According to PBEsol, titanium molybdenum gallium carbide (TiMo₃Ga₂C₂) [P3m1, trigonal] has a bulk modulus of 196 GPa.

According to PBEsol, rock-salt CaPo has a bulk modulus of 36 GPa.

According to SevenNet-0 (machine-learned potential), NaAlSn2O6 [R3] has a bulk modulus of 142 GPa.

In the lab, AlN (P63mc) shows a bulk modulus of 211 GPa. According to PBEsol, cubic AlN [F-43m, cubic] has a bulk modulus of 200 GPa.

At the SevenNet-l3i5 (machine-learned potential) level, the Ir-Ni compound Ir₃Ni₇ [C2/m, monoclinic] shows a bulk modulus of 255 GPa.

According to PET-OMAD-S (machine-learned potential), SbTeSe [C2/m, monoclinic] has a bulk modulus of 30 GPa.

At the PET-MAD-S 1.6 (machine-learned potential) level, the Sr-Ca-Zn compound Sr₅CaZn₆ [Cmmm, orthorhombic] shows a bulk modulus of 30 GPa.

At the PBEsol level, the Ti-Co-Sn compound Ti₄CoSn [P4/mcc, tetragonal] shows a bulk modulus of 126 GPa.

At the PET-MAD-S 1.6 (machine-learned potential) level, KNa₂YBrCl₅ [P1, triclinic] shows a bulk modulus of 19 GPa.

According to r2SCAN, Rh2NiPtGe2 [P-4m2] has a bulk modulus of 193 GPa.

According to PET-OMat-S (machine-learned potential), sodium copper silver arsenide (Na₁₀CuAgAs₄) [P2/m, monoclinic] has a bulk modulus of 25 GPa.

According to PET-OMat-S (machine-learned potential), the La-Ag-Sn compound La₂AgSn₂ [P4/mbm, tetragonal] has a bulk modulus of 55 GPa.